DFT results

According to PBEsol, Ba2BiTaO6 in Pmm2, #25 (uniaxial [010] strain of -1%) has a calculated band-gap energy of 1.88 eV. In experiments on Ba2BiTaO6 (R-3), the band gap is 3.2 eV (film, 40 nm, optical absorption).
According to r2SCAN, Ti6Ga2C in Fm-3m, #225 has a D(E) averaged from about 0.2 eV below to about 0.2 eV above EF of 1.016 states/eV per atom, a spin polarization ratio near the Fermi energy of -22.83 % and a maximum local spin moment of 0.367 Bohr magnetons.
At the r2SCAN level, Ta3Pd2 in I4/mmm, #139 (+3% equibiaxial strain in (100)) shows a calculated band-gap energy of 0.00 eV.
According to r2SCAN, C-type lutetium pyrosilicate has an orientationally averaged effective hole mass (harmonic average) of 2.748 m0.
At the TASK level, C10H6I6N2O2 in P-1 shows an orientationally averaged effective hole mass (harmonic average) of 3.431 m0.
At the HSE06 level, ordered AlP0.875As0.125 in Fmm2, #42 (lattice parameters set to Ga8P7As values) shows a calculated Eg^dir of 2.220 eV.
At the LDA level, YTiPd6 in Pmm2, #25 shows a D(E) averaged from about 0.2 eV below to about 0.2 eV above EF of 0.410 states/eV per atom.
According to r2SCAN, YGaSnSi in P4/mmm (on the lattice of YGaSiGe) has an avg. NN distance rNN of 2.833 Å and a Sn-site bond length averaged over the 12 nearest neighbours of 3.135 Å.